DFT results

We ran r2SCAN+D3(BJ) on rhombohedral Sc2YGaN4 (R3m) and found that its low-frequency dielectric constant is 46.9.

When tetragonal SrMg2Hf2O7 (I4/mmm) is calculated with DFT-r2SCAN, the low-frequency dielectric constant is 80.0.

We ran DFT-r2SCAN on tetragonal Cd2SnSiP4 (I-4) (+1.2% equibiaxial strain in (110)) and found that its low-frequency dielectric constant is 13.2.

Experiment gives unstrained SiC (4H, P63mc) a static permittivity of 10 (300 K). We ran DFT-r2SCAN on wurtzite carborundum (+0.8% equibiaxial strain in (11-20)) and found that its low-frequency dielectric constant is 10.1.

When orthorhombic Rb2Li2ZnCdSe4 (C222) (in the Rb2Li2MgZnSe4 lattice) is calculated with r2SCAN+D3(BJ)-ATM, the low-frequency dielectric constant is 9.1.

We ran DFT-r2SCAN on rhombohedral tetraaluminium tricarbide (+1.12% [1-100]/[0001] shear strain) and found that its low-frequency dielectric constant is 15.9.

We ran DFT-PBEsol on triclinic Ag2GaBSeS3 (P1) and found that its low-frequency dielectric constant is 10.9.

When BaSiP2O8 (C2/m) (at 6 GPa) is calculated with r2SCAN+D4, the low-frequency dielectric constant is 7.2.

When triclinic ordered Mo0.75W0.25O3 (P1) (-3% equibiaxial strain in (001)) is calculated with DFT-r2SCAN, the low-frequency dielectric constant is 32.7.

We ran DFT-PBEsol on cubic Cs2SiH6 (Fm-3m) and found that its low-frequency dielectric constant is 6.4.

When monoclinic Ba2LaBiO6 (C2/m) is calculated with DFT-r2SCAN, the low-frequency dielectric constant is 23.6.

We ran DFT-PBEsol on orthorhombic Zn5S2Se2Te (Imm2) (remark: doubtful) and found that its low-frequency dielectric constant is 10.3.

Measurements on unstrained PbTiO3 (phase not stated) find a static permittivity of 200 (approximate, ceramic with PbTiO3 main phase). When monoclinic lead(II) titanate (P2_1/m) (-3% equibiaxial strain in (100)) is calculated with DFT-r2SCAN, the low-frequency dielectric constant is 24.4.

When rhombohedral ordered Cs0.5K0.5H (R3m) is calculated with DFT (LDA), the low-frequency dielectric constant is 7.5.

Experiment gives unstrained GeO2 (P42/mnm) a static permittivity of 14.5 (single crystal, in the basal plane, infrared reflectance). We ran r2SCAN+D3(BJ) on quartz-type germanium(IV) oxide (-3% equibiaxial strain in (0001)) and found that its low-frequency dielectric constant is 6.2.

When tetragonal NaLiAg2HfS4 (P-42m) ((001) plane strained biaxially by +2%, remaining dimensions unchanged) is calculated with DFT-r2SCAN, the low-frequency dielectric constant is 6.8.

When orthorhombic BeZn4SeTe4 (Imm2) (+0.75% equibiaxial strain in (001)) is calculated with DFT-PBEsol, the low-frequency dielectric constant is 11.2.

We ran DFT-PBEsol on tetragonal Sr4Sb2O (I4mm) (remark: doubtful: two programs disagree under PBEsol) and found that its low-frequency dielectric constant is 23.4.

We ran DFT-PBEsol on SrAl2Te4 (I422) and found that its low-frequency dielectric constant is 12.5.

We ran DFT-PBEsol on monoclinic CuAgB2S2Se2 (C2) (+1.6% equibiaxial strain in (010)) and found that its low-frequency dielectric constant is 10.9.

We ran DFT-PBEsol on orthorhombic ordered Mg0.5Zn0.5S (Pna2_1) (+1% equibiaxial strain in (001)) and found that its low-frequency dielectric constant is 7.9.

When monoclinic Sc2SiGeO7 (Cm) is calculated with DFT-r2SCAN, the low-frequency dielectric constant is 10.7.

We ran DFT-r2SCAN on tetragonal Sr2AlO3H (I4mm) (-1.5% equibiaxial strain in (110)) and found that its low-frequency dielectric constant is 10.8.

We ran DFT-PBEsol on rhombohedral ordered Al1.5In0.5S3 (R3) and found that its low-frequency dielectric constant is 16.5.